SnPbSi6 in R3m, -1% biaxial strain in the (0001) plane by optB88-vdW → V/N 23.9 Å^3/atom
wolframite nickel tungstate, -2.4% [001] uniaxial strain by PET-OMat-S (machine-learned potential) → V/N 11.1 Å^3/atom [experiment: unstrained NiWO4 (P2/c): volume 10.65 Å³/atom (diffraction)]
Cr (chromium) in Im3̄m by LAK → V/N 11.7 Å^3/atom [experiment: volume 11.99 Å³/atom (diffraction)]
ordered Zr₀.₅Ti₀.₅Si₀.₅Ge₀.₅ in Pm by MACE-MPA-0 (machine-learned potential) (remark: without LO-TO splitting) → highest-frequency Γ mode without LO–TO splitting 331 cm^-1
calcite-type GaBO3 in R-3c by HSE06@PBE → calculated min. direct gap 6.120 eV
LaYRu6Sn4 in P6/mmm by DFT (PBE) → heat of formation -0.12 eV/atom
Ga2Al2SbAs3 in Cm by PET-OMat-S (machine-learned potential) → compression modulus 58 GPa
gadolinium yttrium iron oxide (GdY₃Fe₄O₁₂) in Pm by PBE+U → heat of formation -2.88 eV/atom
tantalum niobium carbide (TaNb₅C₆) in P6̄, ε_biax = -1% in the (0001) plane by r2SCAN meta-GGA → out-of-plane strain ε⊥ for the (0001) orientation 0.779 %
KBa4V3O12 in Im-3m by r2SCAN meta-GGA → largest on-site spin moment 0.000 Bohr magnetons
Si3C2Ge in Cm by rSCAN → V/N 13.1 Å^3/atom
Si3P4 in P63/m, at 3 GPa by HSE06+D3(BJ) → calculated energy band gap 0.60 eV